Calculated properties

We ran PBEsol+SOC on Au1 Mo1 Zr2 in Fm-3m and found that its average DOS within approximately ±0.2 eV of the Fermi level is 0.792 states/eV per atom and its Fermi velocity averaged over the Fermi surface is 4.030 10⁵ m/s. When stannite Cu<sub>2</sub>ZnSiTe<sub>4</sub> in I-42m (at 6 GPa) is calculated with LDA, the atomic volume is 23.2 Å3/atom. When Zr2SnSe3Te3 in P3m1 is calculated with rVV10 (remark: without LO-TO splitting), the highest Γ-point phonon frequency is 222 cm-1. We ran SevenNet-l3i5+D3(BJ) (machine-learned potential) on Ge1 O6 Te1 Zn1 in P312 (remark: without LO-TO splitting) and found that its highest Γ-point phonon frequency is 676 cm-1. We ran rVV10 on Be2 Br3 Cl1 in P1 and found that its atomic volume is 25.2 Å3/atom. When Ir1 Mo2 in I4/mmm is calculated with LDA, the average DOS within approximately ±0.2 eV of the Fermi level is 0.578 states/eV per atom and the Fermi velocity averaged over the Fermi surface is 5.487 10⁵ m/s. When Mg2Hg5S7 in R3m (+1.5% shear strain between [0001] and [1-100]) is calculated with PET-OMAD-S (machine-learned potential), the E<sub>strained</sub> − E<sub>unstrained</sub> is 0.220 meV atom⁻¹ and the shear stress component is 0.195 GPa. When delafossite ScCuO<sub>2</sub> in R-3m (+0.5% biaxial strain in the (11-20) plane) is calculated with HSE06, the perpendicular strain ε<sub>⊥</sub> along the (11-20) normal is -0.361 %. When Y2Ni2GeSi in P-6m2 is calculated with PET-OMat-S (machine-learned potential), the atomic volume is 18.2 Å3/atom. We ran PBEsol on In3 Ti4 in P6/mmm and found that its lowest ω<sub>opt</sub>(Γ) (< 0 if imaginary) is 58.37 cm-1. When Li2HgSiS3Te in Cm is calculated with PBEsol, the K<sub>0</sub> is 39 GPa. When Ga3 Pt2 Y1 in P6/mmm is calculated with MS0, the average DOS within approximately ±0.2 eV of the Fermi level is 0.346 states/eV per atom. We ran rVV10 on S2 Si1 Sn1 Te2 in P2<sub>1</sub> (remark: doubtful) and found that its hole effective mass (harmonic mean over directions) is 1.780 mₑ. When OCl2 in I41/amd is calculated with LDA, the lowest ω<sub>opt</sub>(Γ) (< 0 if imaginary) is 82.78 cm-1. When Al2 Ca1 Zn2 in P4/mmm is calculated with rSCAN, the theoretical band-gap energy is 0.00 eV. When Mg1 O8 S2 Sr1 in R-3 (-1.5% biaxial strain in the (0001) plane) is calculated with HSE06, the lowest ω<sub>opt</sub>(Γ) (< 0 if imaginary) is 85.30 cm-1. We ran PBEsol on Bi3 Rb3 S1 Se3 Te2 in Cm (on the lattice of K3Bi3Te2SSe3) and found that its lowest ω<sub>opt</sub>(Γ) (< 0 if imaginary) is 46.21 cm-1. We ran r2SCAN on K2 Li4 P1 Sb1 in Pmm2 and found that its hole effective mass (harmonic mean over directions) is 0.426 mₑ. When Hg1 Mg1 N2 Sr1 in I4mm is calculated with r2SCAN, the atomic volume is 17.4 Å3/atom. When In3 La1 Sc2 in P4/mmm (on the lattice of LaY2In3) is calculated with PBEsol, the lowest ω<sub>opt</sub>(Γ) (< 0 if imaginary) is 59.27 cm-1. When Ge3 Sc2 Se1 Te5 in R3m is calculated with r2SCAN+rVV10, the E<sub>form</sub> is -0.66 eV atom⁻¹. We ran PBE0 on B3P2Sb in P3m1 (+1% biaxial strain in the (0001) plane) and found that its theoretical band-gap energy is 1.71 eV. We ran WC on γ′-Ni<sub>3</sub>Al in Pm-3m (+1.6% biaxial strain in the (001) plane, other dimensions held) and found that its average DOS within approximately ±0.2 eV of the Fermi level is 1.073 states/eV per atom, its Fermi velocity averaged over the Fermi surface is 2.159 10⁵ m/s, its spin polarization near E<sub>F</sub> is -22.69 % and its largest local spin magnetic moment μ<sub>spin</sub> is 0.174 μB. Experimentally, unstrained Ni3Al (cubic Cu3Au type (L1_2), Pm-3m) has an ordered moment of 0.075 μB (for Ni, magnetisation). When Mg3 Mn2 Y4 Zn3 in I4/mmm is calculated with PBEsol+SOC, the magnetic moment per atom is 0.54 μB/atom.